Calculated properties

According to HISS, MgAg2SiSe4 in I-42m has a volume of 25.1 Å³/atom.
At the HSE06 level, Ge3Pb2C3 in Fmm2 shows a volume of 17.3 Å³/atom.
According to MS1, TaNbC in Fmmm has a volume of 12.8 Å³/atom.
According to HISS+SOC, Au2ZnCl4 (gold zinc chloride) in I-42m has a volume of 28.0 Å³/atom.
According to PET-OMat-S (machine-learned potential), Ag2HgSnSTe3 in Cm (at 2 gigapascals) has a volume of 30.7 Å³/atom.
At the MACE-MPA-0 (machine-learned potential) level, CaZnHf2O6 (calcium zinc hafnium oxide) in Imm2 shows a volume of 12.5 Å³/atom.
At the HSE06 level, LaMnCoGe2 (lanthanum manganese cobalt germanide) in I-4m2 (remark: doubtful) shows a volume of 19.3 Å³/atom.
According to PBEsol, the Sr-Au-Ga compound Sr2Au3Ga in Pmm2 has a volume of 24.6 Å³/atom.
At the PBEsol level, epsilon-Ag3Sn in Pmmn (+2% biaxial strain in the (001) plane) shows a volume of 18.5 Å³/atom. Measurements on unstrained Ag3Sn (Pmmn) find a volume of 18.49 Å³/atom (diffraction).
At the MACE-MPA-0 (machine-learned potential) level, A15 V3Si in Pm-3n (-0.8% uniaxial strain along [111]) shows a volume of 12.7 Å³/atom. Experimentally, unstrained V3Si (Pm-3n) has a volume of 13.30 Å³/atom (diffraction).
At the HSE06 level, Co2GaGe2 (cobalt gallium germanide) in P-3m1 shows a volume of 13.3 Å³/atom.
According to PBEsol, Y2SnS in R-3m has a volume of 23.9 Å³/atom.